Calculated properties

Crystal & Space group & expt. & Theory & Average volume per atom [Å^3/atom] \\
\hline
GaNaS$_2$ & I4/mcm, #140 & - & r2SCAN & 20.1 \\
AgNbS$_2$ & R3m, #160 & - & r2SCAN & 18.3 \\
B$_6$K & Pm$\bar{3}$m, #221 & - & r2SCAN & 10.7 \\
bulk Janus 2H-MoSSe & - & - & rev-vdW-DF2 & 19.1 \\
Ba$_2$ClGe$_2$K & Cmmm, #65 & - & PBEsol & 33.2 \\
F$_{14}$Lu$_3$Rb$_5$ & P4/mnc, #128 & - & r2SCAN & 19.4 \\
Na2ZnSnS4 & I-4 & - & r²SCAN+rVV10 & 23.9 \\
Cs$_2$F$_6$GaLi & P4/nmm, #129 & Cs2F6GaLi (P-3m1): volume 17.20 Å³/atom (diffraction) & r2SCAN & 15.8 \\
Fe$_2$P$_2$Sr & I4/mmm, #139 & - & r²SCAN+rVV10 & 17.4 \\
CsHgSO4 & C2/m & - & r²SCAN+rVV10 & 17.5 \\
Cl$_3$LiZr & P$\bar{6}$, #174 & - & r²SCAN+D4 & 21.3 \\
F$_2$O$_3$SnW & P1, #1 & - & r2SCAN & 15.6 \\
SrSn4As5 & R-3m & - & r2SCAN & 24.9 \\
ClInTe & P2$_1$/c, #14 & - & r²SCAN+rVV10 & 30.9 \\
As2S3 & C2 & As2S3 (P21/c): volume 23.38 Å³/atom (diffraction) & r²SCAN+rVV10 & 24.1 \\
Br$_{10}$OTa$_2$Te$_4$ & P$\bar{1}$, #2 & volume 31.20 Å³/atom (diffraction) & r²SCAN+D4 & 32.0 \\